{"formula": "alpha-quartz SiO2", "sg": "P3221", "observed": "SiO2 (P42/mnm): optical gap 8.75 eV (single crystal, 290 K, optical absorption threshold)", "xc": "HSE06", "calculated minimum direct band gap [eV]": 7.840}
{"formula": "O3-sodium chromium oxide", "case": "-3% uniaxial deformation along [1-100], cell otherwise fixed", "xc": "MACE-MPA-0+D3(BJ) (machine-learned potential)", "remark": "not the ground state", "E_strained − E_unstrained [meV per atom]": 8.479, "uniaxial stress (tension positive) [GPa]": -8.827}